MgCd$_2$ZnSe$_4$ (#160) | DFT-LDA | calculated minimum vertical band gap: 0.581 eV
Cs4BiAsSb4 (Fmm2) | TPSSh | calculated minimum vertical band gap: 0.850 eV
tetragonal WO$_3$ (#129), strained +3% in shear between [001] and [110] | GW (G0W0@PBE) | calculated minimum vertical band gap: 1.587 eV [lab value: unstrained WO3 (P21/c): smallest direct gap 3.5 eV (direct optical gap, photoelectrochemical)]
Ba$_2$WO$_5$ (#62), [001] axis strained uniaxially by +1% | HSE06 hybrid DFT | calculated minimum vertical band gap: 4.321 eV [lab value: unstrained Ba2WO5 (Pnma): band gap 3.9 eV (powder, UV-vis diffuse reflectance)]